First-principles data

Crystal, Symmetry, Theory, Remark, Calculated bandgap [eV], measured
cubic Na2PtH6, Fm-3m, GW (G₀W₀@r2SCAN), -, 6.05, -
trigonal KNaIrBr6, P312, HSE06, -, 0.69, -
trigonal Ba2SrO3, P-3m1, HSE06, -, 3.73, -
monoclinic Ta2NiS6, C2/m, HSE06, -, 0.24, -
BaZn3, P63/mmc, r²SCAN, -, 0.00, -
tetragonal Ca2YSnN, P4/mmm, HSE06, -, 0.00, -
tetragonal In2SbAs, I-42d, HSE06, -, 0.32, "InAs0.50Sb0.50 (alloy, zinc blende, F-43m): band gap = 0.11 eV (film, 5 K, magneto-infrared transmission)"
monoclinic SiAsS3, C2/m, HSE06, -, 2.41, -
CaBi2O4, Cm, HSE06, -, 2.74, -
trigonal CaZn2Sb2, P-3m1, HSE06, -, 0.51, "band gap = 0.26 eV (polycrystal, thermal gap from the Seebeck maximum)"
monoclinic BaSb2P, C2/m, r2SCAN+rVV10, -, 0.05, -
C12H26N6O8, P-1, HSE06, -, 6.58, -
tetragonal Ni6SnS2, I4mm, HSE06, -, 0.00, -
NiPd4Ag, P4/mmm, r²SCAN, -, 0.00, -
monoclinic C4H14Na2O9S4, Pc, HSE06, -, 5.35, -
monoclinic RbInSe2, C2/c, HSE06, -, 2.60, -
monoclinic RbAuBr5, C2/c, HSE06, -, 0.00, -
monoclinic CuMn2Cl6, C2/m, r2SCAN+U+rVV10, -, 0.34, -
usovite-type Ba2CaCuCr2F14, -, HSE06, -, 4.49, -
monoclinic Sr3Cu2As4, C2/m, HSE06, -, 0.00, -
BaSm2CuO5, Pnma, r2SCAN+U, 4f levels left out, 2.12, -
monoclinic C6H10BaNiO11, Cc, r2SCAN+U+rVV10, -, 4.55, -
monoclinic Mg2Ge3O8, C2/m, r²SCAN, -, 4.16, -
triclinic C18H17BrOTi, P-1, HSE06, -, 3.41, -
triclinic K4GeO4, P-1, HSE06, -, 4.54, -
monoclinic penkvilksite (Na2TiSi4O11·2H2O), -, HSE06, -, 5.26, -
trigonal CsPbInCl6, P312, HSE06, -, 4.53, -
SrTiSi2O7, Cmcm, GW (G₀W₀@r2SCAN), -, 7.14, -
IrVI6, P-31m, HSE06, -, 1.74, -
monoclinic LaMoBO6, P21/c, HSE06, -, 5.11, -
monoclinic C15H15Cl5Cu5N3S3, Cm, HSE06, -, 2.58, -
Sc3SbTe3, I4132, HSE06, -, 0.00, -